We ran r2SCAN, at 300 K with vibrations on NaNb₃O₈ (sodium triniobate) (space group P2₁/c, #14) and found that its r2SCAN volume at 300 K including vibrational effects is 12.34 Å³ per atom. In the lab, NaNb3O8 (Pmmn) shows a volume of 14.05 Å³/atom (diffraction).